First-principles data

Y2CuIn [No. 225]; GGA-PBEsol; volume per atom: 23.3 A^3/atom
PtCu3 [C2/m]; GGA-PBEsol; volume per atom: 12.4 A^3/atom
CuAu-ordered copper gallium diselenide; PET-OMAD-S+D3(BJ) (machine-learned potential); volume per atom: 20.8 A^3/atom; vs measured: CuGaSe2 (I-42d): volume 21.76 Å³/atom (293 K, diffraction)
Sn3CdO4 [No. 38]; rVV10; volume per atom: 18.3 A^3/atom
VWRhPd [No. 47]; r²SCAN; volume per atom: 14.2 A^3/atom
Ti2Ni [No. 139], (001) biaxial strain, ε = +2.4%; HSE06; volume per atom: 14.7 A^3/atom; vs measured: unstrained Ti2Ni (Fd-3m): volume 14.94 Å³/atom (diffraction)
cobalt monosilicide [No. 62], (001) biaxial strain, ε = +1.2%; GGA-PBEsol; volume per atom: 11.4 A^3/atom
AlBAs2 [No. 31]; r²SCAN; volume per atom: 18.0 A^3/atom
La2W4SiGe3C2 [No. 107]; rev-vdW-DF2; volume per atom: 17.0 A^3/atom
ordered Ga0.75Al0.25As [No. 156]; GGA-PBEsol; volume per atom: 22.7 A^3/atom
Al2P2SeS5 [No. 8]; rVV10; volume per atom: 23.3 A^3/atom
VCuAl [I4mm]; r²SCAN; volume per atom: 13.1 A^3/atom